Simulation summary

Within r2SCAN+U, orthorhombic Tl$_{2}$Co$_{4}$O$_{7}$ (#44) is found to have a largest atomic moment of 2.74 μB, a magnetisation of 0.13 T and a lead of parallel spins over the best other order of -117 meV per magnetic atom.
Within r2SCAN, orthorhombic CsCrVF$_{6}$ (#74) is found to have a largest atomic moment of 2.62 μB, a magnetisation of 0.49 T, a size of the spin polarisation at Fermi level of 100 % and a lead of parallel spins over the best other order of 8 meV per magnetic atom.
Within r2SCAN, monoclinic EuBe$_{3}$Al$_{2}$O$_{7}$ (#8) is found to have a largest atomic moment of 6.77 μB, a magnetisation of 0.69 T and a lead of parallel spins over the best other order of 1 meV per magnetic atom.
Within r2SCAN+U, YBi3Fe4O12 (Pm) is found to have a largest atomic moment of 3.79 μB, a magnetisation of 0.00 T and a lead of parallel spins over the best other order of -146 meV per magnetic atom.
Within r2SCAN, GdPt6Si3 (P63/m) (remark: the magnetic order is undecided) is found to have a largest atomic moment of 7.05 μB, a magnetisation of 0.00 T, a size of the spin polarisation at Fermi level of 0.0 % and a lead of parallel spins over the best other order of -2 meV per magnetic atom.
tetragonal FeRh$_{4}$Al$_{3}$ (#139) was studied in r2SCAN, where its largest atomic moment equals 3.41 μB, its magnetisation equals 0.00 T, its size of the spin polarisation at Fermi level equals 0.0 % and its lead of parallel spins over the best other order equals -32.3 meV per magnetic atom.
hexagonal UAl$_{3}$C$_{3}$ (#194) was studied in r2SCAN (remark: the magnetic order is undecided), where its largest atomic moment equals 1.93 μB, its magnetisation equals 0.00 T, its size of the spin polarisation at Fermi level equals 0.0 % and its lead of parallel spins over the best other order equals -1 meV per magnetic atom.
orthorhombic FeCl$_{2}$ (#20) was studied in PBE, where its largest atomic moment equals 3.48 μB, its magnetisation equals 0.00 T and its lead of parallel spins over the best other order equals -5 meV per magnetic atom. Measurements on FeCl2 (CdCl2 type, R-3m) find an ordered moment of 4.5 μB (for Fe, extrapolated to 0 K). Measurements on FeCl2 (phase not stated) find a saturation magnetisation of 0.758 T (single crystal, along c, 1.3 K, field-induced saturation of a metamagnet).
Within r2SCAN+U, Pb2CoWO6 (lead cobalt tungsten oxide) (C2/m) is found to have a largest atomic moment of 2.64 μB, a magnetisation of 0.00 T and a lead of parallel spins over the best other order of -7 meV per magnetic atom.
cubic KPtCrF$_{6}$ (#216) was studied in r2SCAN, where its largest atomic moment equals 2.50 μB, its magnetisation equals 0.42 T and its lead of parallel spins over the best other order equals 32 meV per magnetic atom.
Mn2O(SO4) (I41/amd) was studied in r2SCAN+U, where its largest atomic moment equals 4.15 μB, its magnetisation equals 0.00 T and its lead of parallel spins over the best other order equals -64 meV per magnetic atom.
monoclinic Ce$_{2}$YScO$_{6}$ (#14) was studied in r2SCAN, where its largest atomic moment equals 0.94 μB, its magnetisation equals 0.17 T and its lead of parallel spins over the best other order equals 2 meV per magnetic atom.
tetragonal LiMnAs (#129) was studied in r2SCAN+rVV10, where its largest atomic moment equals 3.76 μB, its magnetisation equals 0.00 T and its lead of parallel spins over the best other order equals -494 meV per magnetic atom. Experiment gives it an ordered moment of 3.72 μB (tetragonal, antiferromagnetic, for Mn, 1.6 K, neutron powder diffraction).
KMnF4 (P21/c) was studied in PBE, where its largest atomic moment equals 3.16 μB, its magnetisation equals 0.48 T and its lead of parallel spins over the best other order equals 0.0 meV per magnetic atom. Experiment gives KMnF4 (phase not stated) an ordered moment of 3.06 μB (for Mn, 1.6 K, neutron powder diffraction).
Within r2SCAN, orthorhombic MnRhP (#62) is found to have a largest atomic moment of 3.56 μB, a magnetisation of 0.97 T, a size of the spin polarisation at Fermi level of 20 % and a lead of parallel spins over the best other order of 42 meV per magnetic atom. Experiment gives MnRhP (Fe2P type, P-62m) a saturation moment per atom of 1 μB.
Within r2SCAN+rVV10, MnZn2As2 (P-3m1) is found to have a largest atomic moment of 4.39 μB, a magnetisation of 0.00 T and a lead of parallel spins over the best other order of -33 meV per magnetic atom.
Within r2SCAN, ThCo3Ni2 (P6/mmm) is found to have a largest atomic moment of 1.69 μB, a magnetisation of 0.00 T, a size of the spin polarisation at Fermi level of 0.0 % and a lead of parallel spins over the best other order of -22 meV per magnetic atom.
hexagonal TaFeB (#189) was studied in PBE, where its largest atomic moment equals 0.90 μB, its magnetisation equals 0.07 T, its size of the spin polarisation at Fermi level equals 6 % and its lead of parallel spins over the best other order equals -10 meV per magnetic atom.
Fe2SbO6 (C2/m) was studied in r2SCAN, where its largest atomic moment equals 3.50 μB, its magnetisation equals 0.00 T, its size of the spin polarisation at Fermi level equals 0.0 % and its lead of parallel spins over the best other order equals -55 meV per magnetic atom.
Within PBE, LiCr(CN2)2 (Pnnm) is found to have a largest atomic moment of 2.38 μB, a magnetisation of 0.00 T and a lead of parallel spins over the best other order of -6 meV per magnetic atom.
perovskite NaCoF$_{3}$ was studied in r2SCAN+U, where its largest atomic moment equals 2.64 μB, its magnetisation equals 0.00 T and its lead of parallel spins over the best other order equals -30 meV per magnetic atom. Experiment gives it an ordered moment of 3.4 μB (for Co, 4.2 K).
tetragonal KTaVCl$_{7}$ (#131) was studied in r2SCAN+rVV10, where its largest atomic moment equals 2.34 μB, its magnetisation equals 0.00 T and its lead of parallel spins over the best other order equals -40 meV per magnetic atom.
triclinic LiMnRe$_{3}$O$_{12}$ (#1) was studied in r2SCAN+U, where its largest atomic moment equals 4.19 μB, its magnetisation equals 0.00 T and its lead of parallel spins over the best other order equals -2.4 meV per magnetic atom.
LiLaMn2O6 (R32) was studied in r2SCAN, where its largest atomic moment equals 2.38 μB, its magnetisation equals 0.00 T and its lead of parallel spins over the best other order equals -56 meV per magnetic atom.
Within r2SCAN, CaLaCu (P21/m) is found to have a largest atomic moment of 0.13 μB, a magnetisation of 0.07 T, a size of the spin polarisation at Fermi level of 12 % and a lead of parallel spins over the best other order of 35 meV per magnetic atom.
Sr3Mn4Ni2P6 (I4/mmm) was studied in r2SCAN, where its largest atomic moment equals 3.60 μB, its magnetisation equals 0.00 T, its size of the spin polarisation at Fermi level equals 0.0 % and its lead of parallel spins over the best other order equals -468 meV per magnetic atom.
Within r2SCAN, rhombohedral Ba$_{4}$Cu$_{3}$ReO$_{12}$ (#166) is found to have a largest atomic moment of 0.97 μB, a magnetisation of 0.00 T and a lead of parallel spins over the best other order of -11 meV per magnetic atom.
Fe5Be2Si3 (R-3m) was studied in r2SCAN, where its largest atomic moment equals 1.28 μB, its magnetisation equals 0.27 T, its size of the spin polarisation at Fermi level equals 61 % and its lead of parallel spins over the best other order equals 8 meV per magnetic atom.
tetragonal Cr$_{2}$OsO$_{6}$ (#136) was studied in r2SCAN+rVV10, where its largest atomic moment equals 2.15 μB, its magnetisation equals 0.00 T, its size of the spin polarisation at Fermi level equals 0.0 % and its lead of parallel spins over the best other order equals -32.9 meV per magnetic atom.
LiNbO3-type FeScO$_{3}$ was studied in r2SCAN, where its largest atomic moment equals 3.76 μB, its magnetisation equals 0.00 T and its lead of parallel spins over the best other order equals -237 meV per magnetic atom. Experimentally, FeScO3 (R3c) has an ordered moment of 3.71 μB (for Fe, 5 K, neutron powder diffraction).
Within r2SCAN+U, Cs2LiFeF6 (Pnnm) (remark: the magnetic order is undecided) is found to have a largest atomic moment of 4.06 μB, a magnetisation of 0.00 T and a lead of parallel spins over the best other order of 0.0 meV per magnetic atom.
Within r2SCAN+U, double perovskite Ca$_{2}$NiOsO$_{6}$ is found to have a largest atomic moment of 1.65 μB, a magnetisation of 0.00 T and a size of the spin polarisation at Fermi level of 100 %. As measured, it has a saturation moment per atom of 0.048 μB (powder, 5 K, SQUID hysteresis loop to 5 T).